When CoInGe (Pnma) is calculated with r2SCAN (remark: the magnetic order is undecided), the largest atomic moment is 0.30 μB, the magnetisation is 0.07 T, the size of the spin polarisation at Fermi level is 6 % and the lead of parallel spins over the best other order is 1 meV per magnetic atom.

We ran HSE06 on RbAlP (P-3m1) and found that its computed band gap is 0.00 eV.

When Sc5Co(010) surface (Cmcm) is calculated with r2SCAN, the work function is 3.63 eV.

We ran r2SCAN+rVV10 on Li2ZnSnTe4 (I-42m) and found that its shear modulus is 13 GPa and its Young's modulus is 34 GPa.

When Sr2Mn2O5 (Pbam) is calculated with r2SCAN+U, the bulk modulus is 121 GPa.

When RbAg2Cl3 (Cmcm) is calculated with GW (G₀W₀@HSE06), the computed band gap is 4.84 eV.

When AcNiZn2 (Cmcm) is calculated with r2SCAN, the formation energy is -0.34 eV per atom.

When chloromagnesite (MgCl2) is calculated with HSE06, the computed least direct gap is 7.01 eV. In experiments on it, the band gap is 7.5 eV (estimated from Cl K X-ray emission and absorption spectra).

We ran PBEsol+DMFT at 600 K on Co7O2(AsO6)(AsO4) (Imma) and found that its share of one kind of magnetic ion in the states at the poorer edge of the gap by DMFT is 0.00 %.

We ran r2SCAN+U on Ni5O8 (R-3m) and found that its magnetic moment is 0.00 μB per atom.

When Ti2V2C3 (R-3m) is calculated with r2SCAN, the volume is 10.5 Å³ per atom.

When TbMnGe (Pnma) is calculated with r2SCAN (remark: 4f levels left out), the computed band gap is 0.00 eV.

We ran r2SCAN on the (101) surface of PtSi3P2 (P1) (remark: may be polar) and found that its surface energy is 1.46 J/m².

When Sc2SnSb (R-3m) is calculated with r2SCAN, the magnetic moment is 0.00 μB per atom.

We ran r2SCAN+rVV10 on KAgSe2(120) surface (Pmmm) and found that its surface energy is 0.35 J/m².

When SrY2O4 (Pnma) is calculated with TASK, the computed excess of the least direct gap over the band gap in TASK is 0.00 eV.